As measured, GaNbO4 (C2) has a volume of 12.59 Å³/atom (diffraction). We ran r2SCAN+D3(BJ) on GaNbO<sub>4</sub> in F-43m, no. 216 and found that its atomic volume is 24.9 A^3/atom.

We ran HSE06 hybrid DFT on MgPb<sub>2</sub>SnSe<sub>4</sub> in C2/m, no. 12 (at 2 GPa) and found that its longest Pb–X distance (X = first-shell neighbor) is 3.154 angstrom and its relative change in volume ΔV/V<sub>0</sub> is -3.490 %.

We ran GGA-PBEsol on Cs<sub>2</sub>PtS<sub>2</sub> in Immm, no. 71 and found that its bulk modulus is 36 GPa.

We ran GGA-PBEsol on Ti2ZrNi4Sb4 in I-42m and found that its Debye characteristic temperature from elastic data is 374.3 K.

When SrPtSn in P4/nmm, no. 129 is calculated with BEEF-vdW, the average DOS within approximately ±0.2 eV of the Fermi level is 0.673 states/eV per atom.

When Pb<sub>3</sub>Ge<sub>2</sub>SeTe<sub>4</sub> in R3m, no. 160 is calculated with GGA-PBEsol, the mass per unit volume is 7.711 g/cc, the avg. NN distance r<sub>NN</sub> is 3.039 angstrom, the cell length a is 4.337 angstrom, the unit-cell edge length c is 53.78 angstrom and the avg. NN distance at the Ge site (6 neighbors) is 2.983 angstrom.

When Ni2GaZn in P63/mmc is calculated with r2SCAN meta-GGA, the average DOS within approximately ±0.2 eV of the Fermi level is 0.520 states/eV per atom.

We ran GGA-PBEsol on Cd3ZnTe4 in Cm and found that its heat of formation is -0.37 eV atom⁻¹.

We ran r2SCAN meta-GGA on CsSbCl<sub>6</sub> in R-3, no. 148 and found that its cell length a is 9.739 angstrom, its unit-cell edge length c is 8.999 angstrom, its mass per unit volume is 3.150 g/cc, its avg. NN distance r<sub>NN</sub> is 2.553 angstrom, its minimum distance from Cl to its nearest neighbors is 2.395 angstrom and its longest Cl–X distance (X = first-shell neighbor) is 2.395 angstrom.

We ran GGA-PBEsol on VWTaO<sub>6</sub> in P4<sub>2</sub>nm, no. 102 (remark: not the ground state; doubtful) and found that its atomic volume is 10.9 A^3/atom.

When Cs<sub>3</sub>TlCl<sub>4</sub> in I4/mmm, no. 139 is calculated with PET-OMat-S+D3(BJ) (machine-learned potential), the elastic tensor component C<sub>44</sub> is 3.14 GPa, the highest phonon frequency at q = 0 for the cell used in the calculation is 124.1 cm^-1, the Poisson's ratio (Voigt–Reuss–Hill average) is 0.316, the polycrystalline longitudinal elastic wave velocity v<sub>l</sub> is 2.452 km s⁻¹, the transverse acoustic velocity v<sub>T</sub> in polycrystalline form is 1.272 km s⁻¹ and the Debye characteristic temperature from elastic data is 123.9 K.

We ran DD-PBE0 on Li2Al2Se3Te in C2 and found that its computed direct band gap is 3.929 eV.

We ran GGA-PBEsol on YAg<sub>3</sub>P in P4mm, no. 99 and found that its heat of formation is -0.41 eV atom⁻¹.

When MoRu5 in P-62m is calculated with RPA@r2SCAN, the heat of formation is -0.04 eV atom⁻¹.

We ran SevenNet-l3i5 (machine-learned potential) on CsVS<sub>2</sub> in C2/c, no. 15 (-2% uniaxial strain along [010]) and found that its energy difference ΔE with respect to the unstrained lattice is 0.556 meV/atom and its σ (uniaxial, tension positive) is -0.283 GPa.

We ran DD-r2SCANH on ordered Mg<sub>0.5</sub>Zn<sub>0.5</sub>Te in R3m, no. 160 (+0.75% biaxial strain in the (0001) plane) and found that its computed band gap E<sub>g</sub> is 2.52 eV.

We ran HSE06 hybrid DFT on ordered Ga<sub>0.75</sub>Al<sub>0.25</sub>P<sub>0.25</sub>As<sub>0.75</sub> in P3m1, no. 156 (+2% biaxial strain in the (0001) plane, other dimensions held) (remark: without LO-TO splitting) and found that its maximum zone-center phonon frequency (no LO-TO splitting) is 374 cm^-1.

We ran revTPSS on Sn<sub>2</sub>Pb<sub>3</sub>Si<sub>3</sub> in R3m, no. 160 and found that its computed band gap E<sub>g</sub> is 0.00 eV.

We ran MS1 on Ti<sub>7</sub>AlN<sub>2</sub> in Fm-3m, no. 225 and found that its atomic volume is 14.3 A^3/atom.

When WAl in P4/nmm, no. 129 is calculated with r2SCAN meta-GGA, the mass per unit volume is 11.40 g/cc, the avg. NN distance r<sub>NN</sub> is 2.693 angstrom, the cell length a is 3.248 angstrom, the unit-cell edge length c is 5.821 angstrom and the avg. NN distance at the Al site (14 neighbors) is 2.903 angstrom.

We ran GGA-PBEsol on WTi<sub>2</sub>C<sub>2</sub>Si in P6<sub>3</sub>/mmc, no. 194 and found that its atomic volume is 11.8 A^3/atom.

When wurtzite-stannite Cu<sub>2</sub>CdSiS<sub>4</sub> (at 10 GPa) is calculated with GGA-PBEsol, the lowest q = 0 optical phonon frequency ν<sub>opt</sub> (minus sign if imaginary) is 31.80 cm^-1, the mean high-frequency relative permittivity is 7.868 and the orientationally averaged refractive index in the long-wavelength limit is 2.805.

We ran HSE12s on Hf<sub>4</sub>Ga<sub>2</sub>CN in P-3m1, no. 164 (remark: doubtful: the average over energy may be far from the value at the Fermi level itself, and can even change the other way) and found that its average DOS within approximately ±0.2 eV of the Fermi level is 0.278 states/eV per atom.

We ran GGA-PBEsol on Ga5P3As2 in Cm (at 2 GPa) and found that its ε<sub>s</sub> is 13.3.